DFT results

Compound	Space group	System	Method	Remark	Result	expt.
Ca3Ni4V(SO4)8	C2/m	-	r2SCAN+U	-	volumetric mass density 3.42 g/cm³; energy relative to competing phases 27 meV/atom	-
InSn6Te8	R-3, no. 148	-	r2SCAN+rVV10	-	volumetric mass density 6.00 g/cm³; energy relative to competing phases 100 meV/atom; cohesive energy 3.10 eV atom⁻¹; Fermi-level density of states 0.44 per eV per atom	-
AgGa(010) surface	Pmmn, no. 59	-	r²SCAN	-	Ead (intact H2O, r2SCAN) -0.15 eV	-
Sr2Fe2O5	Fmmm	-	HSE	-	theoretical Eg 3.1 eV	Sr2Fe2O5 (Ima2): band gap 2.0 eV (film, optical transmission edge)
NaAlSe2(100) surface	I4/mcm, no. 140	-	RPBE	relaxed again to a volume 8% larger than its try's	RPBE adsorption energy of H 1.70 eV	-
Ag8Ge4OSe4S7	P1	-	r2SCANh	-	cell volume per atom 23 Å³/atom	-
NbWO5	P-1, no. 2	-	r2SCAN+U	-	net magnetization 0.0 μB per atom	-
Zr4ON3	Cmmm, no. 65	-	r²SCAN	-	bulk modulus K 240 GPa	-
CuCrO2	R-3m, no. 166	-	r2SCAN+U	-	formation energy from the elements -1.8 eV atom⁻¹	formation enthalpy -670.8 kJ/mol (delafossite 3R, powder, 298 K, third-law analysis of literature emf data with measured heat capacity)
RaF2	Fm-3m	(110) surface	r²SCAN	-	specific surface energy 0.4 J/m2	-
ScPd2Sn2	Pmmn	(010) surface	r²SCAN	-	specific surface energy 1.0 J/m2	-
AlZr6N3(30-1) surface	P21/m, no. 11	-	r²SCAN	-	specific surface energy 1.7 J/m2	-
Y7Zr8TiN16	P-1, no. 2	-	r²SCAN	-	cell volume per atom 13 Å³/atom	-
Hf2Te	P63/mmc, no. 194	-	r²SCAN	with most of the surface rearranged	elongation of the Wulff polyhedron 1; flatness of the crystal's equilibrium form 1.03; largest {hkl} Wulff area fraction 34 %; weighted surface energy γ̄ (Wulff shape) 1.189 J/m2; formation energy at a particle size of 5 nm -0.275 eV atom⁻¹; sphericity of the Wulff shape 0.95	-
YMg3Ga2	Immm	-	r²SCAN	-	cell volume per atom 22 Å³/atom	-
Y4ThN4	R-3m	-	r²SCAN	-	formation energy from the elements -1.7 eV atom⁻¹	-
Hf2Zr2O	C2/m	(100) surface	r²SCAN	-	electron work function 4.1 eV	-
FeZrI6	P-31c, no. 163	-	r2SCAN+rVV10	-	net magnetization 0.0 μB per atom	-
CoZr6Cl15	Im-3m	-	r2SCAN+rVV10	-	theoretical Eg 1.3 eV	-
Sr2ZnGe2O7 melilite	-	-	DD-r2SCANH with spin-orbit coupling	-	energy by which the lowest direct gap exceeds the band gap with the DD-r2SCANH functional 0.00 eV	-
Mn2Pd3Sn	C2/m	(010) surface	r²SCAN	-	electron work function 4.4 eV	-
La3BeScS7	P63, no. 173	-	r²SCAN	-	bulk modulus K 57 GPa	-
LiSn2Se3	Immm, no. 71	-	r2SCAN+rVV10	-	formation energy from the elements -0.7 eV atom⁻¹	-
Au2CdIn	Pm, no. 6	-	r²SCAN	-	shear elastic modulus 15 GPa; Young's modulus E 42 GPa	-
Sc2NiGa3	Cm, no. 8	-	r²SCAN	-	elongation of the Wulff polyhedron 1.03; flatness of the crystal's equilibrium form 1.18; largest {hkl} Wulff area fraction 27 %; weighted surface energy γ̄ (Wulff shape) 1.348 J/m2; formation energy at a particle size of 5 nm -0.489 eV atom⁻¹; sphericity of the Wulff shape 0.93	-
Magnéli phase V5O9(10-1) surface	-	-	r²SCAN	-	specific surface energy 1.1 J/m2	-
Bi11CrF36(110) surface	C2, no. 5	-	r²SCAN	-	specific surface energy 0.4 J/m2	-
In2Se3	P-3m1, no. 164	-	HSE	-	theoretical Eg^dir 1.16 eV	In2Se3 (phase not stated): smallest direct gap 1.42 eV (direct)
Ge2SbTe4	C2/m	interstitial Se	r2SCAN+rVV10	with the framework broken	Se binding energy (one added atom) -0.56 eV	-
CrRh5	Cmmm, no. 65	-	r²SCAN	-	shear elastic modulus 152 GPa; Young's modulus E 376 GPa	-
MnFeSi2	Immm, no. 71	interstitial N atom (N_i)	r²SCAN	-	N binding energy (one added atom) 0.33 eV; relaxation volume of one N interstitial 7.5 Å³; change in the cell's net magnetic moment due to a single nitrogen interstitial 0.70 Bohr magnetons	-
Li3Ag	Fm-3m, no. 225	-	r²SCAN	-	formation energy from the elements -0.1 eV atom⁻¹	-